First-principles data

PBE0@PBE predicts that InGaO<sub>3</sub> in Cm, no. 8 (+1.5% uniaxial strain along [010]) has a calculated smallest direct gap of 3.792 eV. When unstrained InGaO3 (β-Ga2O3 type, C2/m) is measured, the band gap is 3.3 eV (approximate). PBEsol predicts that Ge2SiN4 in I-42d (+1% biaxial strain in the (001) plane) has a calculated smallest direct gap of 2.518 eV. B3LYP predicts that beta-Si3N4 in P63/m (started as P63) has a calculated smallest direct gap of 6.508 eV. Experiment gives Si3N4 (γ, spinel, Fd-3m) a band gap of 5.05 eV (direct). r2SCAN gives Sc<sub>2</sub>BN<sub>3</sub> in P-3m1, no. 164 a calculated smallest direct gap of 2.024 eV. HSE06@PBE gives ordered GeS<sub>0.2</sub>Te<sub>0.8</sub> in Cm, no. 8 (+2.4% biaxial strain in the (001) plane, other dimensions held) a calculated smallest direct gap of 1.061 eV. GW (G0W0@PBE) gives Hf2ZrTiO8 in Pmm2 a calculated smallest direct gap of 3.990 eV. HSE06@PBE predicts that In<sub>2</sub>GaP<sub>3</sub> in Imm2, no. 44 (+1.6% uniaxial strain along [010]) has a calculated smallest direct gap of 1.539 eV. HSE06 predicts that lanthanum copper oxyselenide in P4/nmm, no. 129 has a calculated smallest direct gap of 2.701 eV. Experiment gives it a band gap of 2.82 eV (tetragonal, direct). HSE03 predicts that Ba2SrTi3O9 in Cmmm (-3.6% uniaxial strain along [010]) has a calculated smallest direct gap of 2.959 eV. PBE predicts that beta-gallium sesquioxide (+1.12% shear strain between [001] and [010]) has a calculated smallest direct gap of 2.216 eV. Experiment gives unstrained Ga2O3 (β, C2/m) a smallest direct gap of 4.9 eV (ARPES). AM05 gives Cs<sub>2</sub>Ba<sub>2</sub>Cl<sub>5</sub>Br in Cmmm, no. 65 (on the lattice of Cs2Pb2Cl5Br) a calculated smallest direct gap of 4.713 eV. HSE06@PBE predicts that Rb<sub>3</sub>NbO<sub>8</sub> in I-42m, no. 121 has a calculated smallest direct gap of 5.293 eV. r2SCAN+D3(BJ) predicts that ordered MoSe<sub>1.5</sub>Te<sub>0.5</sub> in Imm2, no. 44 (+3% biaxial strain in the (010) plane) has a calculated smallest direct gap of 0.675 eV. In the lab, MoSe1.5Te0.5 (alloy, P63/mmc) shows an optical gap of 1.42 eV (1 layer, photoluminescence peak). PBEsol predicts that BaPbSn2O6 in P4/mmm (+1% uniaxial strain along [100], other dimensions held) has a calculated smallest direct gap of 1.690 eV. GW (G0W0@PBE) predicts that cubic barium metatitanate in Pm-3m, no. 221 (+1% biaxial strain in the (001) plane) has a calculated smallest direct gap of 3.098 eV. As measured, unstrained BaTiO3 (Pm-3m) has a band gap of 3.41 eV (thermal gap from high-temperature equilibrium conductivity (above 600 C), conductivity minimum vs PO2). revPBE gives cristobalite-type boron arsenate in I-4, no. 82 a calculated smallest direct gap of 4.685 eV. HSE06@PBE predicts that Na<sub>2</sub>PtO<sub>2</sub> in Immm, no. 71 has a calculated smallest direct gap of 3.344 eV. HSE06@PBE predicts that orthorhombic diantimony triselenide in Pnma, no. 62 (-1.5% biaxial strain in the (100) plane) has a calculated smallest direct gap of 1.343 eV. Experimentally, unstrained Sb2Se3 (orthorhombic, Pnma) has a smallest direct gap of 1.17 eV (298 K). HSE06@PBE gives AlInN2 in R-3m (+2.25% uniaxial strain along [0001]) a calculated smallest direct gap of 3.406 eV. As measured, Al0.5In0.5N (alloy, wurtzite, P63mc) has an optical gap of 2.56 eV (film, sputtered on sapphire, degenerate n-type 10^20-10^21 cm-3, Burstein-Moss shifted). PW91 predicts that Li<sub>2</sub>TaNbO<sub>6</sub> in R-3, no. 148 has a calculated smallest direct gap of 2.978 eV. HSE06@PBE predicts that Li<sub>4</sub>ZrS<sub>3</sub>O in Cmc2<sub>1</sub>, no. 36 (-1.6% uniaxial strain along [100]) has a calculated smallest direct gap of 3.896 eV. PBE0 predicts that ordered In<sub>0.2</sub>Al<sub>0.8</sub>Sb in R3m, no. 160 has a calculated smallest direct gap of 2.188 eV. PBEsol+D3(BJ) predicts that Ge<sub>3</sub>Sn<sub>2</sub>SiN<sub>8</sub> in Pm, no. 6 (+3% uniaxial strain along [100], other dimensions held) has a calculated smallest direct gap of 1.179 eV. HSE06@PBE predicts that ordered Sn<sub>0.25</sub>Si<sub>0.75</sub>O<sub>2</sub> in C2/m, no. 12 (on the lattice of GeSi3O8) has a calculated smallest direct gap of 6.116 eV.